Calculated properties

* As3Ga5NP (Imm2, #44), nitrogen-site sulfur, 1 in every 5 substituted: BEEF-vdW (remark: doubtful: it includes the strain energy of another functional's geometry) substitution energy -2.46 eV
* Ni-Cu-Al compound NiCu2Al2, (0001)-cut slab, film thickness ~10 Å, plane indexed on the ordered lattice, Mg replacing the outermost Al atoms: DFT (PBEsol) mean distance to the nearest neighbour 2.553 Å, height between the outermost atoms 8.365 Å, distance from a replaced site to the nearest atom of the rest of the film 2.737 Å
* SrZnOTe (P63mc), (11-20) surface, 4.2 Å film: DFT (PBEsol) surface energy 0.45 J/m²
* zinc-blende BeS (F-43m, #216): hybrid DFT (HSE06) calculated widest gap near the Fermi level 4.100 eV, calculated gap between filled and empty levels 4.100 eV [expt.: band gap = 5.5 eV]
* CrMo3C2N2 (P3m1), (11-20) surface, 7.0 Å film: r²SCAN+rVV10 (remark: doubtful) density of states within about 0.2 eV of the Fermi level 0.476 states/eV per atom, spin polarisation near the Fermi level 1.40 %, largest spin moment on one atom 1.998 μB
* RbLaSiC4N8 (I-4), neutral N vacancy (2-fold site), 30-atom cell: DFT (r2SCAN) mean outward shift of the defect site's first shell of neighbours -0.316 Å, largest shift of a host atom 0.686 Å
* Mg3V2O8 (magnesium vanadium oxide) (R-3m, #166), (0001) face, 13.7 Å thick layer: hybrid DFT (HSE06) calculated band gap 2.89 eV [expt.: bulk Mg3V2O8 (Cmce): optical gap = 3.85 eV (fundamental absorption boundary, optical absorption)]
* Mg8SiSn3 (Pm-3m), (111) surface, 11.5 Å film: DFT (LDA) surface energy 0.57 J/m²
* Ba-Pb compound BaPb3 (R-3m, #166), (0001) face, 22.6 Å thick layer: optB88-vdW (remark: doubtful: it includes the strain energy of another functional's geometry) surface energy 0.47 J/m²
* CN4Y5 (R-3m, #166): HISS density of states within about 0.2 eV of the Fermi level 0.158 states/eV per atom
* BBrCl4Sc4 (C2/m, #12), (010) face, 3.6 Å thick layer: DFT (r2SCAN) surface energy 0.78 J/m²
* gamma-CuTi-type AgTi, silver-site iron, 1 in every 16 substituted: DFT (r2SCAN) lattice constant a 2.890 Å, lattice constant c 8.151 Å, mean distance from the doped site to its 12 nearest neighbours 2.874 Å, change in volume per atom -0.672 %
* ZnNiGaO4 (Imma), Au substituting for Zn, 1 in 4: r²SCAN+rVV10 density of states within about 0.4 eV of the Fermi level 0.213 states/eV per atom, spin polarisation near the Fermi level 84.22 %, net spin moment of the cell 3 μB, largest spin moment on one atom 1.090 μB
* Er-Au-Cu compound ErAuCu4 (F-43m, #216), erbium-site lutetium, 1 in every 4 substituted: MACE-MPA-0 (machine-learned potential) substitution energy 0.01 eV
* LiCd2GaS4 (I-42m): DFT (LDA) (remark: doubtful: it includes the strain energy of another functional's geometry) energy of formation -0.89 eV per atom
* La3CuN3 (P4/mmm), neutral H interstitial, 28-atom cell, from the pure elements: DFT (PBEsol) defect formation energy -0.28 eV
* SrPt2InSb (P21/m), (010) surface, 6.8 Å film: hybrid DFT (HSE06) (remark: doubtful: it includes the strain energy of another functional's geometry) surface energy 0.87 J/m²
* YScSb2 (P-3m1), (10-10) surface, 14.5 Å film: r²SCAN+SOC density of states within about 0.2 eV of the Fermi level 0.122 states/eV per atom
* Ba2Ga2Al2Se5S3 (P1): hybrid DFT (HSE06) calculated band gap 3.18 eV
* epsilon-InSe (P-6m2, #187), two-dimensional crystal, thickness of 2 layers: HSE06@PBE electron affinity 4.32 eV [expt.: InSe (layered, R3m): electron affinity = 4.45 eV (few layers)]
* CaClSTl (R3m, #160), two-dimensional crystal, thickness of 2 layers: hybrid DFT (HSE06) (remark: doubtful) electron affinity 6.12 eV
* InGa5P6 (indium gallium phosphide) (P-4m2, #115), neutral indium-on-phosphorus antisite defect (site 1 of 3), 24-atom simulation cell: hybrid DFT (HSE06) calculated widest gap near the Fermi level 0.538 eV, calculated gap between filled and empty levels 0.000 eV
* Pt-Ni-Al compound Pt2NiAl4 (R-3m, #166), (10-10) face, 3.6 Å thick layer: DFT (PBEsol) density of states within about 0.2 eV of the Fermi level 0.612 states/eV per atom
* KCrOsO6 (potassium chromium osmium oxide) (P312, #149): DFT (r2SCAN) (remark: not the ground state) lattice constant a 5.100 Å, lattice constant c 5.863 Å, density 4.744 g/cm³, mean distance to the nearest neighbour 1.967 Å, shortest distance between two atoms 1.864 Å
* Co-Pt-Ni compound Co3Pt3Ni2 (Immm, #71): DFT (r2SCAN) net moment 1.08 μB per atom
* ordered Sc2Sn0.25Ge0.75Se (R-3m, #166): r²SCAN-L (remark: doubtful: it includes the strain energy of another functional's geometry) energy of mixing from Sc2GeSe and Sc2SnSe in the R-3m structure 5.245 meV/atom
* CCr2N3Ti2 (R-3m, #166): MACE-MPA-0 (machine-learned potential) energy of formation -1.01 eV per atom
* Hf-Rh-Au compound Hf4RhAu (P4/mmm, #123), hafnium-site titanium (13-fold site), 1 in every 16 substituted: DFT (PBEsol) density of states within about 0.4 eV of the Fermi level 0.608 states/eV per atom
* Zr7C2N5 (C2/m), neutral N-on-C antisite, 42-atom cell: r²SCAN+rVV10+SOC density of states within about 0.4 eV of the Fermi level 0.281 states/eV per atom
* Hf-Zr-Mo-Zn compound HfZrMoZn (F-43m, #216): DFT (r2SCAN) volume 18.3 Å³ per atom
* Y6AlSb2 (yttrium aluminum antimonide) (P-62m, #189), neutral carbon interstitial, 27-atom simulation cell: DFT (r2SCAN) density of states within about 0.4 eV of the Fermi level 1.077 states/eV per atom
* HfSn3Se8 (hafnium tin selenide) (P-1, #2), selenium-site sulfur (site 1 of 4), 1 in every 16 substituted: HSE06+D3(BJ) (remark: doubtful: it includes the strain energy of another functional's geometry) substitution energy -0.51 eV